DFT results

[PBE] (11-20) Y2Ni2BiSb surface [R3m], 9.1 Å thick: electron affinity = 3.4 eV
[HSE06] (11-20) ordered InP0.5As0.5 surface [R3m], 6.4 Å thick: electron affinity = 4.3 eV
[PBEsol] (001) monoclinic hafnium dioxide surface, 10.3 Å thick: electron affinity = 3.4 eV; vs lab value: HfO2 (phase not stated): electron affinity = 2.7 eV
[PBE] α-GeSe [Pnma], sheet, 2 layers: electron affinity = 3.5 eV; vs lab value: GeSe (Pnma): electron affinity = 4.27 eV (ionisation energy less the band gap)